Calculated properties

Mn6Au2Sn (space group P4/mmm)
functional: DFT (r2SCAN)
largest atomic moment: 4.18 μB
magnetisation: 0.33 T
size of the spin polarisation at Fermi level: 15 %
lead of parallel spins over the best other order: -246 meV per magnetic atom

cubic Co3O4
functional: r2SCAN+U+rVV10
largest atomic moment: 2.44 μB
magnetisation: 0.00 T
lead of parallel spins over the best other order: -16 meV per magnetic atom
expt.: ordered moment 3.02 μB (normal spinel, for Co)

GdRu5Si3B (space group P4/nmm)
functional: DFT (r2SCAN)
largest atomic moment: 6.98 μB
magnetisation: 0.50 T
size of the spin polarisation at Fermi level: 18 %

Na8Fe3S8 (space group C2)
functional: DFT (PBEsol)
remark: the magnetic order is undecided
largest atomic moment: 2.88 μB
magnetisation: 0.00 T
size of the spin polarisation at Fermi level: 0.0 %
lead of parallel spins over the best other order: -144 meV per magnetic atom

Co2IBr3 (space group P222_1)
functional: DFT (r2SCAN)
largest atomic moment: 2.46 μB
magnetisation: 0.00 T
lead of parallel spins over the best other order: -39 meV per magnetic atom

KUOsO6 (space group F-43m)
functional: r2SCAN+U
largest atomic moment: 1.17 μB
magnetisation: 0.00 T
lead of parallel spins over the best other order: -110 meV per magnetic atom

Mg4CoO5 (space group I4/m)
functional: r2SCAN+U
largest atomic moment: 2.59 μB
magnetisation: 0.00 T
lead of parallel spins over the best other order: -33 meV per magnetic atom

L12 VNi3
functional: DFT (r2SCAN)
largest atomic moment: 1.14 μB
magnetisation: 0.00 T
size of the spin polarisation at Fermi level: 0.0 %
lead of parallel spins over the best other order: -18 meV per magnetic atom

MnFeGaO4 (space group Imma)
functional: DFT (r2SCAN)
largest atomic moment: 3.87 μB
magnetisation: 0.00 T
lead of parallel spins over the best other order: -203 meV per magnetic atom
expt.: MnFeGaO4 (spinel, Fd-3m): saturation moment per atom 0.119 μB (quenched)

LuUO4 (space group R-3m)
functional: r2SCAN+U
largest atomic moment: 0.86 μB
magnetisation: 0.00 T
lead of parallel spins over the best other order: -9 meV per magnetic atom

MnAs2O6 (space group P-31m)
functional: DFT (r2SCAN)
largest atomic moment: 4.30 μB
magnetisation: 0.00 T
lead of parallel spins over the best other order: -7 meV per magnetic atom

LiFeS2 (space group Cm)
functional: DFT (r2SCAN)
largest atomic moment: 3.46 μB
magnetisation: 0.00 T
lead of parallel spins over the best other order: -250 meV per magnetic atom

Tl2NiPdF6 (space group P4/mmm)
functional: r2SCAN+U
largest atomic moment: 1.72 μB
magnetisation: 0.00 T
lead of parallel spins over the best other order: -208 meV per magnetic atom

LaCuH (space group P4/mmm)
functional: DFT (r2SCAN)
largest atomic moment: 0.06 μB
magnetisation: 0.06 T
size of the spin polarisation at Fermi level: 27 %
lead of parallel spins over the best other order: 5.7 meV per magnetic atom

Ba6Mn2PdTe3O18 (space group P-3m1)
functional: r2SCAN+U
largest atomic moment: 4.07 μB
magnetisation: 0.00 T
lead of parallel spins over the best other order: -125 meV per magnetic atom

BaFeN2 (space group Cmce)
functional: DFT (r2SCAN)
largest atomic moment: 2.51 μB
magnetisation: 0.00 T
lead of parallel spins over the best other order: -163 meV per magnetic atom

MnCoSi2 (space group P21)
functional: DFT (r2SCAN)
largest atomic moment: 1.79 μB
magnetisation: 0.54 T
size of the spin polarisation at Fermi level: 68 %
lead of parallel spins over the best other order: 17 meV per magnetic atom

K2NaMoF6 (space group Fm-3m)
functional: r2SCAN+U
largest atomic moment: 1.72 μB
lead of parallel spins over the best other order: 0.0 meV per magnetic atom

Ca2TiReO6 (space group P2_1/c)
functional: DFT (r2SCAN)
largest atomic moment: 1.26 μB
magnetisation: 0.00 T
lead of parallel spins over the best other order: -103 meV per magnetic atom

Na3Fe2O5 (space group P1)
functional: DFT (r2SCAN)
largest atomic moment: 3.46 μB
magnetisation: 0.09 T
lead of parallel spins over the best other order: -141 meV per magnetic atom

LiCo5 (space group P-62m)
functional: DFT (r2SCAN)
largest atomic moment: 1.89 μB
magnetisation: 1.56 T
size of the spin polarisation at Fermi level: 66 %
lead of parallel spins over the best other order: 140 meV per magnetic atom

CuMnO3 (space group P-1)
functional: hybrid DFT (HSE06)
largest atomic moment: 2.56 μB
magnetisation: 0.48 T
lead of parallel spins over the best other order: 6 meV per magnetic atom

EuSeO3 (space group Ama2)
functional: DFT (r2SCAN)
remark: the magnetic order is undecided
largest atomic moment: 6.73 μB
magnetisation: 0.00 T
lead of parallel spins over the best other order: -1 meV per magnetic atom

cubic perovskite BaMoO3
functional: DFT (r2SCAN)
largest atomic moment: 0.82 μB
magnetisation: 0.00 T
size of the spin polarisation at Fermi level: 0.0 %

LiOsMoO6 (space group P-421m)
functional: DFT (r2SCAN)
largest atomic moment: 1.07 μB
magnetisation: 0.00 T
lead of parallel spins over the best other order: -161 meV per magnetic atom

Mn2O3F (space group Amm2)
functional: r2SCAN+rVV10
largest atomic moment: 3.06 μB
magnetisation: 0.00 T
lead of parallel spins over the best other order: -42.6 meV per magnetic atom

LiTiCl3 (space group C222)
functional: r2SCAN+U+rVV10
largest atomic moment: 1.55 μB
magnetisation: 0.00 T
lead of parallel spins over the best other order: -21 meV per magnetic atom

KNiO2 (space group Ima2)
functional: r2SCAN+U
largest atomic moment: 1.80 μB
magnetisation: 0.00 T
lead of parallel spins over the best other order: -241 meV per magnetic atom

Ce5AsTe2F8 (space group R3m)
functional: r2SCAN+U
remark: the magnetic order is undecided
largest atomic moment: 1.00 μB
magnetisation: 0.04 T

FeS2O6F2 (space group P-1)
functional: r2SCAN+U
remark: the magnetic order is undecided
largest atomic moment: 3.51 μB
magnetisation: 0.30 T
lead of parallel spins over the best other order: -2 meV per magnetic atom

KFe3OF8 (space group P4/mmm)
functional: r2SCAN+U
largest atomic moment: 4.07 μB
magnetisation: 0.00 T
lead of parallel spins over the best other order: -195.6 meV per magnetic atom

TmAgH (space group P4/mmm)
functional: DFT (r2SCAN)
remark: 4f moments left out
largest atomic moment: 0.10 μB
magnetisation: 0.09 T
size of the spin polarisation at Fermi level: 30 %
lead of parallel spins over the best other order: 14.8 meV per magnetic atom